SnGe in F-43m by PET-OMat-S (machine-learned potential) → average volume per atom 30.0 Å³ per atom
Sn in Pm-3m, at 2 GPa by optB86b-vdW → average volume per atom 27.7 Å³ per atom [experiment: Sn (I41/amd) at ambient pressure: volume 27.06 Å³/atom (298 K, diffraction)]
trigonal AuCu2Bi3 in P-3m1, No. 164 by PET-OMat-S (machine-learned potential) → average volume per atom 23.4 Å³ per atom
rhombohedral YInGa2O6 in R3, No. 146 by MACE-MPA-0 (machine-learned potential) → average volume per atom 12.0 Å³ per atom